{"formula": "CaLa3Te4", "sg": "Cmmm", "xc": "LDA", "modulus of rigidity (G) [GPa]": 28, "Young's modulus [GPa]": 73}
{"formula": "trigonal GeSb2Te4", "xc": "the study of doping limits (r2SCAN+rVV10, against HSE06's band edges)", "n-type doping limit below the conduction band minimum [eV]": 0.48, "p-type pinning energy relative to the VBM [eV]": -0.02}
{"formula": "ZrFe3Ge2", "sg": "P6/mmm", "xc": "r2SCAN", "mean atomic volume [A^3/atom]": 15}
{"formula": "Rb2CuVS4", "sg": "Fddd", "xc": "r2SCAN", "magnetic moment [μB/atom]": 0.0}
{"formula": "HfTa3N6", "sg": "P2_1/m", "case": "neutral vacancy on the nitrogen sublattice, N-rich growth conditions", "xc": "r2SCAN", "E_f [eV]": 1.6}
{"formula": "HfGe2", "sg": "Cmcm", "xc": "r2SCAN", "incompressibility [GPa]": 122}
{"formula": "Cd4BeS5", "sg": "I-4", "case": "(132) surface", "xc": "band alignment in G0W0 (on r2SCAN's bands)", "E_vac − E_VBM at the G0W0 level [eV]": 7.34, "electron affinity χ of the lowest-energy surface from G_0W_0 [eV]": 4.39}
{"formula": "elpasolite Cs2NaSmF6", "xc": "G0W0 from r2SCAN", "remark": "4f levels left out", "minimum direct G0W0 band gap (r2SCAN starting point) [eV]": 11.19, "energy of the minimum direct gap above Eg in r²SCAN-based G₀W₀ [eV]": 0.00}
{"formula": "(112)-oriented HgZnSe2 surface", "sg": "P-4m2", "xc": "the study of adsorption in HSE06 (starting from r2SCAN+rVV10's structures)", "HSE06 adsorption energy of CO [eV]": -0.18}
{"formula": "HfTaB2", "sg": "Amm2", "xc": "r2SCAN", "formation energy from the elements [eV/atom]": -0.8}
{"formula": "(130)-oriented Hf3AlN surface", "sg": "Cmcm", "xc": "r2SCAN", "r2SCAN-calculated energy of nondissociative adsorption of H2 [eV]": -0.54}
{"formula": "(0001)-oriented Sr3(BO3)2 surface", "sg": "R-3c", "xc": "r2SCAN+rVV10", "CBM depth below vacuum (semi-local functional) [eV]": -0.11, "depth of the valence band maximum below the vacuum level in semilocal DFT [eV]": 5.09}
{"formula": "(100)-oriented YRhO3 surface", "sg": "Pnma", "xc": "PBEsol", "E_surf [J m-2]": 1.7}
{"formula": "LuScO3", "sg": "Ibca", "xc": "r2SCAN+rVV10", "theoretical density [g/cm3]": 6.96, "energy relative to the most stable decomposition products [meV per atom]": 15, "energy of cohesion [eV/atom]": 7.37}
{"formula": "Mn9Ga7", "sg": "P4mm", "case": "(101) surface", "xc": "RPBE", "E_ads(H) from RPBE [eV]": -0.75, "*OH adsorption energy ΔE from RPBE [eV]": -0.67, "E_ads(H) − E_ads(OH) (RPBE) [eV]": -0.08}
{"formula": "NaZn12", "sg": "I4/mmm", "xc": "r2SCAN", "theoretical density [g/cm3]": 6.73, "energy relative to the most stable decomposition products [meV per atom]": 62, "energy of cohesion [eV/atom]": 1.46, "D(EF) [per eV per atom]": 0.35}
{"formula": "HgIn4As4Se", "sg": "R3m", "case": "(11-26) surface", "xc": "r2SCAN+rVV10", "remark": "perhaps lowered by a distortion", "E_surf [J m-2]": 0.8}
{"formula": "ZrNi4In", "sg": "F-43m", "xc": "r2SCAN", "theoretical density [g/cm3]": 9.06, "energy relative to the most stable decomposition products [meV per atom]": -13, "energy of cohesion [eV/atom]": 4.83, "D(EF) [per eV per atom]": 0.79}
{"formula": "(11-20)-oriented YRh3 surface", "sg": "P6_3/mmc", "xc": "r2SCAN+rVV10", "work function Φ [eV]": 4.0}
{"formula": "AgBiS2", "sg": "Pnma", "lab value": "AgBiS2 (alloy, Fm-3m): band gap = 0.98 eV (295 K, UV-Vis-NIR absorption)", "xc": "HSE06", "calculated minimum vertical gap between the valence and conduction bands [eV]": 1.94, "calculated band gap with SOC [eV]": 1.42}
{"formula": "Y3GaO6", "sg": "Ia-3", "xc": "r2SCAN", "area-averaged γ of the equilibrium crystal shape (ECS) [J m-2]": 0.771, "ECS flatness": 1, "Wulff shape elongation": 1, "formation energy ΔEf for a 5 nm crystallite [eV/atom]": -3.213}
{"formula": "Tl2PdBr4", "sg": "P4/mmm", "case": "(100) surface", "xc": "r2SCAN+rVV10", "remark": "may be polar", "E_surf [J m-2]": 0.4}
{"formula": "Mg8Cd7SnO16", "sg": "P-1", "xc": "r2SCANh", "mean atomic volume [A^3/atom]": 11}
{"formula": "KHoTe2", "sg": "R-3m", "xc": "r2SCAN+rVV10", "formation energy from the elements [eV/atom]": -1.6}
{"formula": "Sr3SiO5", "sg": "I4/mcm", "xc": "r2SCAN", "formation energy from the elements [eV/atom]": -3.2}
{"formula": "ScAu2", "sg": "I4/mmm", "xc": "r2SCAN", "mean atomic volume [A^3/atom]": 18}
{"formula": "Na4Ge2Se5", "sg": "P-1", "xc": "HSE06", "calculated E_gap [eV]": 2.7}
{"formula": "CaHfPt", "sg": "P4/nmm", "xc": "r2SCAN", "mean atomic volume [A^3/atom]": 25}
{"formula": "Sc2OsAu", "sg": "Fm-3m", "case": "(311) surface", "xc": "r2SCAN+rVV10", "work function Φ [eV]": 3.6}
{"formula": "wurtzite CdTe", "case": "boron interstitial", "xc": "r2SCAN+rVV10", "remark": "with the framework broken", "single-atom boron binding energy in the host [eV]": -3.92}
{"formula": "(11-20)-oriented AgCuGa2O4 surface", "sg": "P-6m2", "xc": "r2SCAN", "r2SCAN-calculated energy of nondissociative adsorption of NH3 [eV]": -1.16}
{"formula": "TaNb2B4", "sg": "Immm", "case": "copper interstitial", "xc": "r2SCAN", "single-atom copper binding energy in the host [eV]": -8.36, "ΔV on adding one Cu atom [Å³]": 19.2, "net cell magnetic moment change ΔM for one added Cu atom [μB]": 0.00}